## rock-salt CdTe (Fm$\bar{3}$m)
PBE+D3 results
density of states within about 0.2 eV of the Fermi level: 0.454 states/eV per atom
mean Fermi velocity: 5.397 10⁵ m/s

## B2 NiAl
rev-vdW-DF2 results
density of states within about 0.2 eV of the Fermi level: 0.413 states/eV per atom
mean Fermi velocity: 7.410 10⁵ m/s
shear modulus (Hill average): 70.17 GPa
Young's modulus (Hill average): 183.8 GPa
elastic constant C11: 203.9 GPa
elastic constant C12: 139.8 GPa
experiment: shear modulus 71.5 GPa (polycrystal, 295 K), Young's modulus 188 GPa (polycrystal, 298 K), C11 211.5 GPa (B2), C12 135.4 GPa (single crystal)

## rhombohedral In$_{2}$NP (R3m)
PBEsol results
density of states within about 0.2 eV of the Fermi level: 0.131 states/eV per atom

## monoclinic RuCoSi$_{2}$ (P2$_{1}$), ε$_{biax}$ = -4.5% in the (001) plane
PBEsol results
density of states within about 0.2 eV of the Fermi level: 0.676 states/eV per atom
energy relative to the unstrained cell: 55.78 meV/atom
mean in-plane stress, positive in tension: -18.07 GPa

## ZnSiTe3, sheet
revPBE results
density of states within about 0.2 eV of the Fermi level: 0.353 states/eV per atom

## trigonal AgCuAl (P3m1), -1.2% uniaxial deformation along [0001]
vdW-DF2 results
density of states within about 0.2 eV of the Fermi level: 0.297 states/eV per atom
mean Fermi velocity: 9.513 10⁵ m/s

## trigonal MnNiSe$_{2}$ (P$\bar{3}$m1), external pressure of 2.5 GPa
PBE results
density of states within about 0.2 eV of the Fermi level: 0.479 states/eV per atom
mean Fermi velocity: 3.688 10⁵ m/s
spin polarisation near the Fermi level: 25.98 %
largest spin moment on one atom: 3.321 μB

## rhombohedral Nb$_{2}$CN (R$\bar{3}$m)
PBEsol results
density of states within about 0.2 eV of the Fermi level: 0.312 states/eV per atom
mean Fermi velocity: 7.239 10⁵ m/s

## Hf2CSi (R-3m)
PBEsol results
density of states within about 0.2 eV of the Fermi level: 0.361 states/eV per atom
mean Fermi velocity: 5.796 10⁵ m/s

## hexagonal SrPbP (P$\bar{6}$m2), external pressure of 6 GPa
LDA results
density of states within about 0.2 eV of the Fermi level: 0.387 states/eV per atom
mean Fermi velocity: 6.271 10⁵ m/s

## hexagonal ScRuGe (P$\bar{6}$2m), ε$_{biax}$ = -2.4% in the (0001) plane
r2SCAN results
remark: doubtful
density of states within about 0.2 eV of the Fermi level: 0.347 states/eV per atom
energy relative to the unstrained cell: 15.92 meV/atom

## hexagonal YFe$_{3}$GaBi (P$\bar{6}$m2)
PBE results
remark: not the ground state
density of states within about 0.2 eV of the Fermi level: 0.875 states/eV per atom
spin polarisation near the Fermi level: -10.57 %
largest spin moment on one atom: 1.957 μB

## tetragonal PtAl$_{2}$ (I4/mmm), ε$_{biax}$ = -3% in the (001) plane
PBE results
density of states within about 0.2 eV of the Fermi level: 0.225 states/eV per atom
mean Fermi velocity: 9.678 10⁵ m/s
energy relative to the unstrained cell: 25.82 meV/atom
mean in-plane stress, positive in tension: -9.373 GPa

## orthorhombic InAlNSb (Pmm2)
RPBE results
density of states within about 0.2 eV of the Fermi level: 0.324 states/eV per atom
mean Fermi velocity: 7.111 10⁵ m/s

## WMoN2 (P63/mmc)
rSCAN results
density of states within about 0.2 eV of the Fermi level: 0.330 states/eV per atom

## monoclinic SrHfAs$_{6}$ (Cm)
r2SCAN results
density of states within about 0.2 eV of the Fermi level: 0.360 states/eV per atom

## hexagonal PtFe (P$\bar{6}$m2)
PBEsol results
remark: doubtful
density of states within about 0.2 eV of the Fermi level: 0.765 states/eV per atom

## trigonal AuAg$_{3}$In$_{4}$ (P3m1), [0001] axis strained by +2.4%, remaining dimensions unchanged
PBEsol results
density of states within about 0.2 eV of the Fermi level: 0.316 states/eV per atom
energy relative to the unstrained cell: 4.076 meV/atom
uniaxial stress, positive in tension: 2.758 GPa

## Pt3PdGeSi3 (Pm), -3.6% uniaxial strain along [010]
PBE results
density of states within about 0.2 eV of the Fermi level: 0.253 states/eV per atom

## A15 Nb3Os (Pm-3n), +1% uniaxial strain along [001]
PBE results
density of states within about 0.2 eV of the Fermi level: 0.676 states/eV per atom
energy relative to the unstrained cell: 1.768 meV/atom
uniaxial stress, positive in tension: 3.610 GPa

## SnZnSe2 (R-3m)
PBEsol results
density of states within about 0.2 eV of the Fermi level: 0.157 states/eV per atom
mean Fermi velocity: 6.176 10⁵ m/s
shear modulus (Hill average): 22.91 GPa
Young's modulus (Hill average): 61.61 GPa
elastic constant C11: 92.44 GPa
elastic constant C12: 52.87 GPa

## rhombohedral GeTiCSn (R3m)
optB86b-vdW results
density of states within about 0.2 eV of the Fermi level: 0.649 states/eV per atom
mean Fermi velocity: 4.428 10⁵ m/s

## TaSSe (P63mc)
PBE results
density of states within about 0.2 eV of the Fermi level: 0.794 states/eV per atom

## orthorhombic CoNiB$_{2}$ (Amm2), ε$_{biax}$ = +3% in the (001) plane
BLYP results
density of states within about 0.2 eV of the Fermi level: 0.537 states/eV per atom
mean Fermi velocity: 3.151 10⁵ m/s

## LaNiAl2 (Cmmm)
vdW-DF-cx results
density of states within about 0.2 eV of the Fermi level: 0.780 states/eV per atom

## trigonal NiCuAl$_{3}$ (P3m1), shear strain of +2.4% between the [1$\bar{1}$00] and [0001] directions
PBEsol results
density of states within about 0.2 eV of the Fermi level: 0.199 states/eV per atom
energy relative to the unstrained cell: 2.125 meV/atom
shear stress: 2.054 GPa

## orthorhombic Sc$_{3}$RuC$_{4}$ (Immm), ε$_{biax}$ = -1% in the (001) plane
PBEsol results
density of states within about 0.2 eV of the Fermi level: 0.346 states/eV per atom
energy relative to the unstrained cell: 3.003 meV/atom
mean in-plane stress, positive in tension: -4.375 GPa

## HfTiCN (P3m1), on the lattice of HfZrCN
PBE results
density of states within about 0.2 eV of the Fermi level: 0.436 states/eV per atom
mean Fermi velocity: 3.651 10⁵ m/s

## monoclinic Pt$_{3}$NiGe$_{2}$Si$_{2}$ (Pm)
PBE results
density of states within about 0.2 eV of the Fermi level: 0.290 states/eV per atom

## body-centered cubic Ni
PBE results
density of states within about 0.2 eV of the Fermi level: 1.643 states/eV per atom
mean Fermi velocity: 2.660 10⁵ m/s
spin polarisation near the Fermi level: -74.37 %
largest spin moment on one atom: 0.588 μB
experiment: Ni (Fm-3m): ordered moment 0.6 μB (for Ni, reduced to saturation at 0 K)

## WN (P-6m2), on the lattice of NbN
PBEsol results
density of states within about 0.2 eV of the Fermi level: 0.516 states/eV per atom
mean Fermi velocity: 6.881 10⁵ m/s
shear modulus (Hill average): 142.8 GPa
Young's modulus (Hill average): 373.0 GPa
elastic constant C11: 541.4 GPa
elastic constant C12: 144.7 GPa
experiment: unstrained WN (phase not stated): Young's modulus 390 GPa (single crystal)

## tetragonal K$_{2}$ZrWO$_{6}$ (P4/mmm), shear strain of +3% between the [110] and [001] directions
PBE results
density of states within about 0.2 eV of the Fermi level: 0.092 states/eV per atom